DFT results

We ran r2SCAN+U on Ni₃SiO₅ in P2₁/m, no. 11 and found that its formation energy is -1.9 eV/atom.
We ran HSE06 hybrid DFT on BeFeS₂ in R3m, no. 160 and found that its calculated band gap is 2.6 eV.
When Li₂MgFeO₄ in C222₁, no. 20 is calculated with r2SCAN+U, the density is 3.77 g/cm³ and the energy above competing phases is 5 meV/atom.
We ran r2SCAN+U on TiW₂O₆ in P4₂/mnm, no. 136 and found that its formation energy is -2.4 eV/atom.
When Ta6Co6Si in Cm is calculated with r2SCAN meta-GGA, the volume is 14 Å³/atom.
When ZrMn₂Ga₂ in I4/mmm, no. 139 is calculated with r2SCAN meta-GGA, the volume is 17 Å³/atom.
We ran r2SCAN+U on BaFe₂TiO₆ in Cm, no. 8 (remark: the magnetic order is undecided) and found that its largest atomic moment is 3.93 μB, its magnetisation is 0.12 T and its lead of parallel spins over the best other order is -179 meV per magnetic atom.
We ran r2SCAN meta-GGA on a (1 1 0)-oriented surface of NaAsN₂ in I4̄2d, no. 122 and found that its ionization energy is 5.6 eV.
We ran diffusion Monte Carlo on cohesion (with LDA's fixed nodes) on NaLi₅S₃ in Imm2, no. 44 and found that its cohesive energy by diffusion Monte Carlo is 3.46 eV per atom.
We ran r2SCAN meta-GGA on Zr₇N₈ in Cmcm, no. 63 and found that its density is 6.82 g/cm³, its energy above competing phases is 9 meV/atom, its cohesive energy is 7.09 eV/atom and its states at Fermi level is 0.20 per eV per atom.
When a (1 1 1)-oriented surface of ScHg₂Sn in I4/mmm, no. 139 is calculated with r2SCAN+rVV10 (remark: perhaps lowered by a distortion), the surface energy is 0.8 J/m2.
When W₄MnSi₂ in I4/mcm, no. 140 is calculated with r2SCAN meta-GGA, the volume is 14 Å³/atom.
We ran r2SCAN+U on NaCu₃MnTeO₆ in C2, no. 5 and found that its volume is 13 Å³/atom.
When ZrSbAs in Pnma, no. 62 is calculated with r2SCAN+rVV10, the volume is 22 Å³/atom.
We ran r2SCAN meta-GGA on MnFe₃Ge₄ in Cm, no. 8 and found that its density is 7.43 g/cm³, its cohesive energy is 4.10 eV/atom and its states at Fermi level is 0.493 per eV per atom.
When YRu₃P₄ in P1̄, no. 2 is calculated with r2SCAN+rVV10, the density is 6.93 g/cm³, the energy above competing phases is 205 meV/atom, the cohesive energy is 5.60 eV/atom and the states at Fermi level is 0.31 per eV per atom.
We ran r2SCAN+rVV10 on Nb₃S₄ in C2/m, no. 12 and found that its shear modulus is 67 GPa and its Young's modulus is 168 GPa.
When NaMoSi₂O₆ in P1̄, no. 2 is calculated with r2SCAN meta-GGA, the net magnetic moment is 0.1 μB/atom.
When SrYPd₂Bi₃ in P4/nmm, no. 129 is calculated with r2SCAN meta-GGA, the net magnetic moment is 0.0 μB/atom.
We ran derived from r2SCAN and from AFQMC on cohesion (with the RPA's size correction) on zinc blende BeO and found that its cohesive energy per volume by AFQMC is 0.899 eV/Å³.
When Ba₂MoN₂ in I4/mmm, no. 139 is calculated with r2SCAN meta-GGA, the largest atomic moment is 0.56 μB, the magnetisation is 0.00 T, the size of the spin polarisation at Fermi level is 0.00 % and the lead of parallel spins over the best other order is -22 meV per magnetic atom.
We ran r2SCAN+rVV10 on MnN in P63/mmc and found that its bulk modulus is 197 GPa. In the lab, MnN (I4/mmm) shows a bulk modulus of 173 GPa (powder, X-ray diffraction in a diamond anvil cell).
We ran r2SCAN meta-GGA on SmMn₂Ge₂ in I4/mmm, no. 139 and found that its bulk modulus is 84 GPa.
When the (001) surface of Ca6MnBi3N2 in I4/mmm is calculated with r2SCAN+rVV10, the work function is 4.1 eV.
We ran r2SCAN+U on Li₂Mn₂F₇ in P1̄, no. 2 (remark: the magnetic order is undecided) and found that its net magnetic moment is 0.8 μB/atom.
When Cu₂NiWS₆ in P2₁, no. 4 is calculated with r2SCAN+rVV10, the formation energy is -0.4 eV/atom.
We ran r2SCAN meta-GGA on HoMn₂FeB₂ in P6/mmm, no. 191 and found that its formation energy is -0.3 eV/atom.
We ran r2SCAN meta-GGA on La3Si3Sb in Cmcm and found that its net magnetic moment is 0.0 μB/atom.
When MgNiFeSnSe₄ in P6₃mc, no. 186 is calculated with r2SCAN+rVV10, the volume is 20 Å³/atom.
When La4YTi4N10 in I4/mmm is calculated with HSE06 hybrid DFT, the density is 6.09 g/cm³.
When LaO₂ in P1̄, no. 2 is calculated with the learned potential PET-MAD, at its own relaxed structure and not DFT's, the volume in a learned potential, at its own relaxed structure is 17.75 Å³ per atom, the formation energy in a learned potential, at its own relaxed structures is -3.062 eV per atom and the energy above rivals in a learned potential, at its own relaxed structures is 102 meV per atom.
When LiHgPb₂ in P4/mmm, no. 123 is calculated with r2SCAN meta-GGA, the formation energy is -0.2 eV/atom.